Compound & Symmetry & Theory & Result & experiment \\
\hline
Mn2GeRuO6 & R3 & PBE+U & density 5.63 g/cm³; states at Fermi level 0.24 per eV per atom & - \\
C3 Hg2 Ti5 & R-3m & r2SCAN & volume 14 Å³ per atom & - \\
F3 V1 & P4_2/mnm & r2SCAN & density 3.64 g/cm³; energy above competing phases 54 meV/atom; cohesive energy 5.06 eV/atom & F3 V1 (R-3c): cohesive energy 5.09 eV per atom (heats of formation); F3 V1 (rhombohedral, R-3c): density 3360 kg/m³, or 3.36 g/cm³ \\
ordered CaHf0.5Ti0.5O3 & R3 & r2SCAN & net magnetic moment 0.0 μB per atom & - \\
alpha-quartz SiO2 & P3221 & r2SCAN0 & formation energy -3.1 eV per atom & formation enthalpy -910.9 kJ/mol (298 K, Kubaschewski thermochemical tables) \\
cubic CsEuCl3 & - & r2SCAN+U, with Eu²⁺ and U = 5 eV & position of the lowest empty 4f level by r2SCAN+U 12.6 eV; position of the highest filled 4f level by r2SCAN+U 2.3 eV & - \\
F6 K1 Mn1 Na2 & P-3 & r2SCAN+U & calculated least direct gap 0.24 eV & - \\
Ni1 O6 Rb3 & P-1 & r2SCAN+U & largest atomic moment 0.78 μB; magnetisation 0.06 T; lead of parallel spins over the best other order -5 meV per magnetic atom & - \\
rock-salt SnSe & Fm-3m & HSEsol & calculated band gap 0.0 eV & SnSe (orthorhombic layered, Pnma): band gap 0.98 eV (80 K, optical absorption) \\
Bi1 K1 Pt2 & P6_3/mmc & r2SCAN & volume 28 Å³ per atom & - \\
F4 Si1 & I-43m & rev-vdW-DF2 & net magnetic moment 0.0 μB per atom & - \\
Ni1 S5 Ta2 & Cmcm & HSE06 & calculated band gap 0.4 eV & band gap 0.27 eV (orthorhombic layered Cmcm, single crystal, infrared spectroscopy) \\